First-principles data

When PtSTe (space group F-43m) is calculated with CHGNet 0.3.0 (machine-learned potential), the vL (polycrystal) is 2.403 km/s, the isotropic aggregate VS is 1.144 km/s and the θD from elastic constants is 131.2 K.

When MgIn2GeO6 (space group P-6m2) (at 4 GPa) is calculated with LDA, the relative volume change is -2.203 %.

We ran PBE on PbZnSeTe (space group No. 156) and found that its E_f is -0.35 eV/atom.

We ran MACE-MPA-0 (machine-learned potential) on Cs2Zn3N2S (space group No. 191) (remark: without LO-TO splitting) and found that its ω_max(Γ) is 716 cm⁻¹.

When Na4Mg2SeS3 (space group No. 42) (+4.5% [010] uniaxial strain, lateral dimensions fixed) is calculated with PBE0@PBE, the computed direct band gap is 4.128 eV.

When rhombohedral graphite (C) (initialized in the C2/m phase) is calculated with GFN1-xTB (tight binding), the VRH shear modulus G is 110.5 GPa, the polycrystalline Young's modulus (Hill) is 275.4 GPa, the stiffness matrix element C11 is 1169 GPa, the stiffness matrix element C12 is 336.6 GPa, the stiffness matrix element C13 is 2.08 GPa and the stiffness matrix element C33 is 23.92 GPa. Measurements on C (diamond, Fd-3m) find a shear modulus of 535.7 GPa (isotropic polycrystal average) and a Young's modulus of 1000 GPa (298 K).

We ran AM05 on face-centered cubic Ti and found that its computed VBM–CBM gap is 0.00 eV. When Ti (hexagonal) is measured, the band gap is 0 eV (a metal, no gap).

When SnWTe8 (space group No. 89) is calculated with PBE, the stiffness matrix element C11 is 45.85 GPa, the stiffness matrix element C12 is 12.49 GPa, the stiffness matrix element C13 is 0.84 GPa, the stiffness matrix element C33 is 42.63 GPa and the stiffness matrix element C44 is 0.21 GPa.

When Mn2NiAgAl4 (space group Pmmm) is calculated with LDA, the computed VBM–CBM gap is 0.00 eV.

We ran PBEsol on CdZn3S4 (space group No. 156) (keeping the MgZn3S4 lattice) and found that its lowest ω_opt(Γ) (< 0 if imaginary) is 40.29 cm⁻¹.

We ran PBEsol on Rh2Al5 (space group No. 194) (+1.5% biaxial (10-10) strain at constant perpendicular cell length) and found that its mean distance to the closest neighbouring atom is 2.479 angstrom, its shortest Al–X distance (X in the first shell) is 2.453 angstrom and its longest Al–X distance (X = first-shell neighbor) is 3.128 angstrom.

We ran MACE-MPA-0 (machine-learned potential) on V4Al2CO (space group No. 164) and found that its stiffness matrix element C44 is 125.2 GPa.

We ran PBEsol on GaN (+3% biaxial (0001) strain at constant perpendicular cell length) and found that its static dielectric constant κ is 11.6. Experimentally, unstrained GaN (wurtzite, P63mc) has a static permittivity of 8.9.

When WMo3S5Se3 (space group Pm) (+3% uniaxial strain along [010], other dimensions held) is calculated with PET-OMat-S+D3(BJ) (machine-learned potential), the strain energy is 9.640 meV/atom and the tension-positive uniaxial stress is 5.384 GPa.

When TaWSe2Te2 (space group No. 156) (+2% isotropic strain within the (0001) plane) is calculated with PBEsol, the D(E) averaged from about 0.2 eV below to about 0.2 eV above EF is 0.504 states/eV per atom.

When Hg2SSe (space group No. 8) (-1.2% isotropic strain within the (001) plane) is calculated with LDA, the V/N is 26.2 A^3/atom.

We ran PBE on V3PdCu3In (space group P4mm) and found that its D(E) averaged from about 0.2 eV below to about 0.2 eV above EF is 0.789 states/eV per atom.

When SnSi3O8 (space group No. 71) is calculated with r2SCAN, the E_f is -2.50 eV/atom.

We ran PBE+D3(BJ) on GaAlO3 (space group No. 148) and found that its computed VBM–CBM gap is 3.76 eV. Experiment gives GaAlO3 (alloy, R-3c) a band gap of 6.45 eV (film, XPS energy-loss onset).

We ran PBEsol on Cd2ZnS2Se (space group No. 44) and found that its hole effective mass (harmonic mean over directions) is 0.244 mₑ.

We ran MACE-MPA-0 (machine-learned potential) on LaYSc2O6 (space group I-42m) and found that its E_f is -3.57 eV/atom.

We ran PBE+D3(BJ) on ScBi2SbTe6 (space group No. 160) (+2.4% biaxial (0001) strain at constant perpendicular cell length) and found that its conduction-band effective mass is 0.21 mₑ.

We ran rSCAN on SrAl2TiO6 (space group No. 155) (at 7.5 gigapascals) and found that its V/N is 9.7 A^3/atom.

When BaTiO3 (space group Amm2) (+1% biaxial strain in the (001) plane) is calculated with PBEsol, the longest Ba–X distance (X = first-shell neighbor) is 2.903 angstrom and the (001) out-of-plane strain is -0.489 %.